Calculated properties

At the r2SCAN level, the (111) surface of Hg₃In (space group Pm3̄m, cubic) shows an adsorption energy of whole H2O in r2SCAN of -0.18 eV.
According to r2SCAN+D4, Sb₃Te₂ (space group C2/m, monoclinic) has a calculated band gap of 0.00 eV.
According to r2SCAN+rVV10, ThCl2 (space group P63/mmc) has an exfoliation energy of 14.8 meV/Å².
According to HSE06, Th₃AsN₃ (space group R3m, rhombohedral) has a calculated band gap of 1.57 eV.
According to r2SCAN, a neutral Y monovacancy (V_Y) in cubic Laves phase YCo₂ has a change of the net moment by a vacancy of 3.09 μB.
At the r2SCAN+rVV10 level, TlBi₂Te₄ (space group R3̄m, rhombohedral) shows a net magnetic moment of 0.00 μB per atom.
At the HSE06 level, Cd₂ZnO₃ (space group Cmc2₁, orthorhombic) (carriers: electrons) (remark: or more) shows a least vertical distance from the electrons' band to the next, near its edge, in HSE06 of 3 eV.
At the r2SCAN level, B1 SrO shows a shear modulus of 59.9 GPa and a Young's modulus of 148 GPa. Experimentally, it has a shear modulus of 58.7 GPa and a Young's modulus of 143 GPa (cubic, 293 K, polycrystal average from single-crystal data).
According to HSE06, Cu₈Ti₁₅SiO₄₀ (space group P1, triclinic) has a density of 4.71 g/cm³ and an energy above competing phases of 71 meV/atom.
According to r2SCAN, PtVO₄ (space group Cmmm, orthorhombic) has a bulk modulus of 266 GPa.
According to r2SCAN+rVV10, the (331) surface of cubic ScB₁₂ has a surface energy of 2.94 J/m².
According to r2SCAN, CsK₂Cu₃As₂ (space group R3̄m, rhombohedral) has a calculated least direct gap of 1.33 eV.
According to r2SCAN+rVV10, BaGeN₂ (space group Cmce, orthorhombic) (NSP calculation) has a bulk modulus of 104 GPa.
According to r2SCAN+rVV10, In₂AsSe (space group P3̄m1, trigonal) (NSP calculation) has a volume of 29.1 Å³ per atom.
According to RPBE, the (0001) surface of μ-W₆Fe₇ (slab: large) has an adsorption energy of COOH by RPBE of -1.77 eV, an adsorption energy of HCOO by RPBE of -2.14 eV and an adsorption energy of COOH less that of HCOO by RPBE of 0.368 eV.
According to r2SCAN, Zn₃Ta₂O₈ (space group C2/c, monoclinic) has a bulk modulus of 132 GPa.
At the r2SCAN level, Au₂In₂TeS₃ (space group C2, monoclinic) shows a formation energy of -0.40 eV per atom.
According to r2SCAN+U+rVV10, Ga2VO4 (space group Imma) has a shear modulus of 83 GPa and a Young's modulus of 218 GPa.
According to r2SCAN+rVV10, LiIn₇Te₄Se₁₆ (space group I4̄, tetragonal) (remark: the magnetic order is undecided) has a largest atomic moment of 0.12 μB, a magnetisation of 0.03 T and a size of the spin polarisation at Fermi level of 84 %.
At the r2SCAN level, the (010) surface of Ti₂VC₃ (space group Immm, orthorhombic) shows a work function of 4.11 eV.
According to r2SCAN, Ba₃Fe₁₀SnO₂₀ (space group C2/m, monoclinic) has a shear modulus of 40 GPa and a Young's modulus of 106 GPa.
According to r2SCAN, Eu4H9 (space group I4/mmm) has a formation energy of -0.64 eV per atom.
According to r2SCAN, Bi15Zr16AsO56 (space group R-3m) has a formation energy of -2.54 eV per atom.
At the r2SCAN+rVV10 level, Ga₂AlAsTe₃ (space group Cc, monoclinic) shows a shear modulus of 26 GPa and a Young's modulus of 65 GPa.
At the r2SCAN level, the (101) surface of Na₄ThMo₄O₁₆ (space group I4₁/a, tetragonal) shows a surface energy of 0.43 J/m².
At the r2SCAN level, AgHf₁₂Sn₃O₃₂ (space group P1, triclinic) shows a calculated band gap of 0.61 eV.
At the HSE06 level, ScWN3 (space group R3c) shows a calculated least direct gap of 2.51 eV.
At the HSE06 level, PbGa₂O₄ (space group Ama2, orthorhombic) shows a calculated band gap of 4.78 eV.
According to an estimate of Ce³⁺'s light (r2SCAN+U ΔSCF and a learned potential's force constants), CaAl₂Se₄ (space group Cccm, orthorhombic) has an estimated Stokes shift of Ce³⁺ of 0.07 eV and an estimated width of each of Ce³⁺'s two emission bands at 300 K of 100 meV.
At the r2SCAN level, NaY(SO₄)₂ (space group I4̄, tetragonal) shows a volume of 10.9 Å³ per atom.
At the r2SCAN level, the (111̄) surface of CaGeO₃ (space group C2/c, monoclinic) shows a surface energy of 0.83 J/m².
At the r2SCAN+rVV10 level, the (100) surface of La3Pt4Ga7 (space group C2/m) shows a work function of 3.40 eV.